Calculated properties

cubic ZrBaO3 (+1.5% shear strain between [001] and [110]) was studied in HSEsol, where its calculated minimum direct band gap equals 4.787 eV. In the lab, unstrained ZrBaO3 (cubic perovskite, Pm-3m) shows a smallest direct gap of 4.86 eV (UV-visible transmittance).
Within r²SCAN, CuS (P42/mmc) (+3% uniaxial strain along [110]) is found to have an average volume per atom of 17.8 Å³/atom. In experiments on unstrained CuS (P63/mmc), the volume is 16.82 Å³/atom (55 K, diffraction).
Within optB88-vdW, VHfN2 (P-6m2) is found to have a wavenumber of the lowest-lying optical phonon at the Brillouin zone centre (negative if imaginary) of 147.3 cm^-1.
TaP (P63/mmc) (at 2.5 GPa) was studied in GGA-PBEsol, where its wavenumber of the lowest-lying optical phonon at the Brillouin zone centre (negative if imaginary) equals 150.7 cm^-1.
Within PET-OMAD-S (machine-learned potential), Cd4Ag5Mg (P4/mmm) (-2% biaxial strain in the (110) plane) is found to have an average volume per atom of 17.6 Å³/atom.
Fe2Na2F7 (Imm2) was studied in PBE+U, where its average volume per atom equals 13.6 Å³/atom.
Within GGA-PBE, Pb2HgSe2Te (Immm) is found to have an average volume per atom of 29.9 Å³/atom.
Within LAK, Ta6CN2 (P312) (+1.2% uniaxial strain along [0001]) is found to have a near-Fermi-level density of states (DOS, window half-width ≈ 0.2 eV) of 0.273 states/eV per atom.
Within GGA-PBE, VS2 (Pa-3) is found to have a magnetization M of 0.48 μB/atom.
Within rev-vdW-DF2, PbGeBiAs (R3m) is found to have an average volume per atom of 29.0 Å³/atom.
Within GGA-PBE, V2O5 (I4/mmm) (on the lattice of Ta2O5) is found to have a near-Fermi-level density of states (DOS, window half-width ≈ 0.2 eV) of 0.370 states/eV per atom and a maximum atom-resolved spin moment of 0.220 μ_B.
SnPbO3 (P4mm) was studied in rev-vdW-DF2, where its average volume per atom equals 14.0 Å³/atom. When SnPbO3 (Fd-3m) is measured, the volume is 15.39 Å³/atom (diffraction).
LuNaCs2Cl6 (Fm-3m) (on the lattice of Cs2NaLaCl6) was studied in GGA-PBE, where its average electronic part of the relative permittivity equals 2.572, its direction-averaged n(0) equals 1.604 and its extraordinary minus ordinary refractive index equals 0.000.
Within GGA-PBE, TiZr2Hf3N6 (C2/m) is found to have a near-Fermi-level density of states (DOS, window half-width ≈ 0.4 eV) of 0.340 states/eV per atom.
NiCoGeSi (Pm) (-2.4% uniaxial strain along [100], other dimensions held) was studied in RPBE, where its near-Fermi-level density of states (DOS, window half-width ≈ 0.2 eV) equals 0.380 states/eV per atom, its elastic strain energy equals 5.528 meV per atom and its σ_uniaxial (tensile > 0) equals -6.133 GPa.
Zn2SbBr (P3m1) (+3% uniaxial strain along [1-100]) was studied in PBE+D3(BJ), where its near-Fermi-level density of states (DOS, window half-width ≈ 0.2 eV) equals 0.118 states/eV per atom, its elastic strain energy equals -1.207 meV per atom and its σ_uniaxial (tensile > 0) equals -0.009 GPa.
Sc2Ga2Al3N7 (Cm) (-3.6% biaxial strain in the (001) plane) was studied in GGA-PBEsol, where its average volume per atom equals 9.1 Å³/atom.
SnSi3O8 (P3) (+3% biaxial strain in the (0001) plane) was studied in GGA-PBEsol, where its average volume per atom equals 18.5 Å³/atom.
Within GGA-PBEsol, CuAlC2O6 (R-3) (+1.5% biaxial strain in the (0001) plane, other dimensions held) is found to have an average distance from each atom to its closest neighbor of 1.455 Å, a minimum first-shell distance around Cu of 2.285 Å and a longest Cu bond length in the first coordination shell of 2.285 Å.
Nb2CN (Imm2) was studied in GGA-PBEsol, where its calculated energy gap equals 0.00 eV.
Within MACE-MPA-0 (machine-learned potential), NbMnLiO4 (Imma) (remark: not the ground state; without LO-TO splitting) is found to have a highest optical phonon frequency at Γ of 639 cm^-1.
GaAl2N3 (Pm) was studied in r²SCAN, where its calculated energy gap equals 3.72 eV. Experiment gives GaAl2N3 (alloy, P63mc) a band gap of 4.87 eV (film, optical transmittance and reflectance).
Within SevenNet-0 (machine-learned potential), Ga2NP (Pm) is found to have an average volume per atom of 16.7 Å³/atom.
TiAl2 (Cmmm) (+5.4% shear strain between [010] and [100]) was studied in GGA-PBE, where its near-Fermi-level density of states (DOS, window half-width ≈ 0.2 eV) equals 0.441 states/eV per atom, its elastic strain energy equals 11.78 meV per atom and its shearing stress equals 4.387 GPa.
Within r²SCAN, WMoO6 (P21) (-1% biaxial strain in the (001) plane) is found to have a longest W bond length in the first coordination shell of 2.130 Å.
Within PET-OMat-S (machine-learned potential), TiWO4 (Cmmm) (-2% biaxial strain in the (010) plane) (remark: doubtful: it relaxed to a cell whose proportions differ from the given one's by over 8%) is found to have an elastic strain energy of 14.14 meV per atom and an avg. in-plane stress (+ = tension) of -10.48 GPa.
Nb2LiCsO6 (R32) was studied in PBE0@PBE, where its calculated minimum direct band gap equals 4.061 eV.
Ti2SrBaO6 (Pmm2) (+0.5% biaxial strain in the (100) plane) was studied in GGA-PBEsol, where its longest O bond length in the first coordination shell equals 2.018 Å and its εzz (z normal to the (100) plane) equals -0.327 %.
ZnBi2O6 (P42/mnm) was studied in r²SCAN, where its volumetric mass density equals 8.304 g/cm³, its average distance from each atom to its closest neighbor equals 2.092 Å, its unit-cell parameter a equals 4.860 Å, its c-axis length equals 9.811 Å and its ⟨d⟩ from the Zn site to its 6 NNs equals 2.088 Å. Experimentally, ZnBi2O6 (P42/mnm) has a = 4.841, c = 9.751 Å (trirutile, X-ray diffraction).
Al2Cu3Ni3 (R-3m) (on the lattice of Ni3Cu3Sn2) was studied in GGA-PBE, where its near-Fermi-level density of states (DOS, window half-width ≈ 0.2 eV) equals 0.587 states/eV per atom.
NbTaLi2O6 (P4/m) was studied in GW (G₀W₀@PBE), where its calculated energy gap equals 3.08 eV.
Within revTPSS, rocksalt PbSe (Fm-3m) (+2% biaxial strain in the (001) plane, other dimensions held) is found to have a wavenumber of the lowest-lying optical phonon at the Brillouin zone centre (negative if imaginary) of 25.70 cm^-1.